MACE-MPA-0 (machine-learned potential) gives Sr2RuNbO6 (I4/m) (remark: without LO-TO splitting) a highest-frequency Γ mode without LO–TO splitting of 682 cm⁻¹.
GGA-PBE predicts that a neutral oxygen vacancy (Vac_O) (2-fold site) in β-Mn2V2O7 (periodic cell with 33 atoms) has a mean outward displacement of first-shell atoms from the defect site of 0.440 Å and a maximum displacement of a host atom from its unrelaxed position of 0.444 Å.
WC predicts that BaAgAs(11-20) (P6_3/mmc) (9.1 Å thick film) has a surface energy σ of 0.91 J/m^2.
PET-OMat-S (machine-learned potential) gives the (110) surface of Y2ScInN4 (P4mm) (9.5 Å film) a surface energy σ of 0.83 J/m^2.
RPBE gives baddeleyite-type TiO2 a computed Eg (direct) of 2.301 eV. When TiO2 (anatase, I41/amd) is measured, the smallest direct gap is 3.5 eV.
PBEsol+D3(BJ) gives a two-dimensional crystal of 2H-SnS2 (P-3m1) (1 layer thick) an IP of 6.67 eV. As measured, SnS2 (P-3m1) has an ionisation energy of 6.44 eV (single crystal, 300 K, slight surface contamination, possible band bending, XPS).
GGA-PBEsol gives WCuAl4(110) (Cmme) (4.5 Å thick film) a computed electronic band gap of 0.00 eV.
optB88-vdW predicts that gallium substituting for silicon (Ga_Si) in wurtzite SiC (-0.75% biaxial strain in the (0001) plane, 1/18 doping) (remark: doubtful: it includes the strain energy of another functional's geometry) has a substitutional energy of 2.54 eV.
GGA-PBE predicts that AlGa7N8 (P3m1) has a computed electronic band gap of 1.98 eV.
GGA-PBEsol gives the (100) surface of Zr2N (P42/mnm) (8.1 Å film) an average nearest-neighbor distance ⟨dNN⟩ of 2.211 Å, a distance between the top and bottom atomic planes of the slab of 6.922 Å and a shortest interatomic contact of 2.124 Å.
r2SCAN+rVV10 predicts that In2GaAl2N5 (Cm) has a harmonic average of the effective mass of holes over crystal directions of 0.935 m_e.
r2SCAN+D4 predicts that tetragonal AgGaS2(110) (18.0 Å thick film) has a computed Eg (direct) of 1.941 eV. As measured, bulk AgGaS2 (I-42d) has a band gap of 2.73 eV.
r²SCAN gives Pd4S(100) (P-42_1c) (10.2 Å thick film) a surface energy σ of 1.46 J/m^2.
r²SCAN predicts that a (001) slab of TiNiSi2 (thickness t ≈ 10 Å (ordered-cell indices), Ta substitution at the outermost Ti sites) has a work function of 4.03 eV.
HSE06@PBE gives wurtzite MgTe(10-10) (15.8 Å thick film) a computed electronic band gap of 3.22 eV. As measured, bulk MgTe (β, wurtzite, P63mc) has a band gap of 3.49 eV (direct).
PET-OMat-S (machine-learned potential) predicts that rock-salt ZrN(110) (Fm-3m) (16.3 Å thick film) has a surface energy σ of 2.26 J/m^2.
PET-OMAD-S (machine-learned potential) gives Ti2NbN3 (I4/mmm) a ΔEf of -1.69 eV per atom.
r2SCAN+D3(BJ) gives a two-dimensional crystal of Ga2TeSe (P3m1) (2L) a computed Eg (direct) of 1.380 eV. In experiments on GaTe0.5Se0.5 (alloy, monoclinic, C2/m), the band gap is 1.8 eV (nanostructure, photoluminescence).
PBEsol+D3 gives AlGaCl6 (C2) a ΔEf of -1.47 eV per atom.
PET-MAD-S 1.6+D3(BJ) (machine-learned potential) gives a neutral S-on-Sn antisite (site 1 of 2) in TiSn2S3Se3 (P3m1) (36-atom cell, from the pure elements) an E_f of 2.67 eV.
GGA-PBE gives Pb2SSe(110) (P4mm) (18.4 Å thick film) an average nearest-neighbor distance ⟨dNN⟩ of 2.837 Å, a distance between the top and bottom atomic planes of the slab of 15.36 Å and a shortest interatomic contact of 2.742 Å.
r²SCAN predicts that a neutral magnesium vacancy (V_Mg) (site 2 of 2) in CdMg2ZnO4 (Pm) (relative to the pure elements, supercell of 32 atoms) has an E_f of 9.18 eV.
GGA-PBEsol predicts that Ti2HfCN2(110) (I4/mmm) (4.4 Å thick film) has an average nearest-neighbor distance ⟨dNN⟩ of 2.080 Å, a distance between the top and bottom atomic planes of the slab of 2.273 Å and a shortest interatomic contact of 2.025 Å.
PET-MAD-S 1.6 (machine-learned potential) gives TaNb3As3P (P1) a G_VRH of 91.22 GPa, an isotropic Young's modulus in the Voigt–Reuss–Hill (VRH) scheme of 229.8 GPa, a highest zone-center phonon frequency of the computed cell of 340.9 cm⁻¹, an alloy formation enthalpy from the C2 parent compounds Nb4As3P and Ta4As3P of 1.681 meV atom⁻¹, a Poisson's ratio νH in the Hill approximation of 0.259 and a longitudinal wave velocity of the polycrystalline aggregate of 5.689 km/s.